crystal & space group & system & functional & remark & result & experimental value \\
\hline
zinc-blende gallium nitride & - & temperature: 400 & r²SCAN & - & largest principal value of the r2SCAN BTE lattice thermal conductivity tensor at 400 K 162.37 W/m-K; mean κ$_{lat}$ at 400 K with no phonon–isotope scattering (r2SCAN phonon BTE) 212.84 W/m-K; fractional four-phonon contribution to the inverse lifetime of heat-carrying phonons at 400 K from Boltzmann transport theory at the r2SCAN level 10.0 %; Λ$_{50}$ at 400 K (phonon BTE, r2SCAN) 182.2 nm; r2SCAN phonon thermal conductivity in the a direction at 400 K from Boltzmann transport theory 162.37 W/m-K; lattice thermal conductivity along the b axis at 400 K (BTE, r2SCAN) 162.37 W/m-K & - \\
indium monosulfide & P6$_{3}$/mmc & - & HSE06+D3 & - & average volume per atom 25.4 A^3/atom & InS (Pnnm): volume = 23.29 Å³/atom (diffraction) \\
C3 N4 Ti8 & C2/m & - & anisotropic Eliashberg theory in r2SCAN & - & superconducting transition temperature from anisotropic Eliashberg theory with the r2SCAN functional 0.0 K & - \\
In8 O15 Sn2 & C2/c & (201) facet & r²SCAN & - & surface formation energy 0.55 J/m^2 & - \\
Mo1 N8 Sc7 & Cmmm & - & GGA-PBEsol & - & total magnetic moment per atom 0.00 μB per atom & - \\
Al2 Li4 Nb4 O25 Ti5 & P1 & - & r²SCAN & - & D$_{calc}$ 3.91 g/cm^3; formation energy with respect to competing phases 84 meV/atom; cohesive energy of the solid 6.32 eV atom⁻¹ & - \\
Ba1 P2 S6 Sn1 & P2$_{1}$ & - & r²SCAN & - & formation energy from the elements -0.89 eV atom⁻¹ & - \\
Zn2GeSiSb4 & I-4 & (100) surface & r²SCAN & - & ionization potential (IP) 4.77 eV & - \\
SiS2 & Fdd2 & - & r²SCAN & - & incompressibility 16 GPa & - \\
hexagonal zirconium monoxide & P$\bar{6}$2m & temperature: 300 & Boltzmann equation in PET-MAD, on a structure that the potential relaxed and DFT didn't & without scattering by electrons; metallic, and in good metals electrons carry most of the heat; the lattice part leaves out scattering by electrons, so may be too high & average phonon thermal conductivity at room temperature from Boltzmann transport with an ML potential 31.90 W/m-K; largest eigenvalue of the κ$_{l}$ tensor at room temperature (MLIP + BTE) 34.28 W/m-K; lowest directional lattice thermal conductivity at room temperature from the Boltzmann transport equation with a machine-learning interatomic potential 30.71 W/m-K; ratio of largest to smallest principal lattice thermal conductivity at room temperature from the phonon Boltzmann equation with a machine-learnt potential 1.12; directionally averaged lattice thermal conductivity κ$_{L}$ of the isotopically pure crystal at room temperature from the phonon BTE with an ML potential 35.10 W/m-K; lattice thermal conductivity along the a axis at room temperature from the Boltzmann transport equation with a machine learning interatomic potential 30.71 W/m-K & - \\
Ag1 Ga5 S8 & P$\bar{4}$2m & - & HSE & - & calculated direct band gap 2.58 eV & - \\
barium aluminum niobate & Fm$\bar{3}$m & - & r²SCAN & - & total magnetic moment per atom 0.00 μB per atom & - \\
Fe1 O2 Pd1 & R$\bar{3}$m & - & r2SCAN+U & - & formation energy from the elements -1.17 eV atom⁻¹ & - \\
Co4 Ga1 Ni8 & C2/m & - & r²SCAN & - & D$_{calc}$ 9.20 g/cm^3; formation energy with respect to competing phases 38 meV/atom; cohesive energy of the solid 4.60 eV atom⁻¹; DOS(E$_{F}$) 0.77 per eV per atom & - \\
I1 N1 Se1 Sn1 Th1 & P4/nmm & (118) facet & r²SCAN & - & surface formation energy 0.39 J/m^2 & - \\
Rh3 Si1 Sn2 & P$\bar{6}$2m & (10$\bar{1}$1) facet & r²SCAN & - & electron work function 4.57 eV & - \\
As2 La1 Th1 & R$\bar{3}$m & spin-orbit: if heavy & the Boltzmann equation for a metal (on r2SCAN's electron-phonon coupling, with PBEsol's spin-orbit correction) & - & ρ$_{ph}$(300 K) from r2SCAN with any SOC correction 19.01 micro-ohm cm; electrical resistivity due to phonon scattering at room temperature in the direction of highest conductivity (r²SCAN plus any spin-orbit coupling correction) 17.94 micro-ohm cm; ratio of worst-direction to best-direction resistivity in r2SCAN, after any SOC correction 1.09; electron mean free path λ at room temperature (r2SCAN, with any SOC correction) 10.2 nm; electron mean free time in the Drude model at room temperature 14.5 fs; 300 K resistivity of 8-nm-wide square nanowires from r2SCAN, corrected for spin-orbit interaction where applicable 44.4 micro-ohm cm & - \\
Pb2 Po1 Te1 & R$\bar{3}$m & - & HSE & - & calculated band gap 0.89 eV & - \\
B2 O5 Ti1 & Amm2 & - & r2SCANh & without LO-TO splitting & highest phonon wavenumber at q = 0 (without LO–TO splitting) 1432 1/cm & - \\
PtO & P42/mmc & (101) surface & r²SCAN & - & surface formation energy 1.15 J/m^2 & - \\
Nb4 Sn1 Te1 & P4mm & - & r2SCAN+rVV10 & - & total magnetic moment per atom 0.00 μB per atom & - \\
O3 Pd1 Zn1 & R3c & - & HSE & - & calculated direct band gap 1.70 eV & - \\
ordered Ga$_{0.25}$Al$_{0.75}$N & P3m1 & - & r2SCAN+rVV10 & - & average volume per atom 10.6 A^3/atom & - \\
Au2 In2 Pd5 & Cmcm & (191) facet & r²SCAN & - & electron work function 4.78 eV & - \\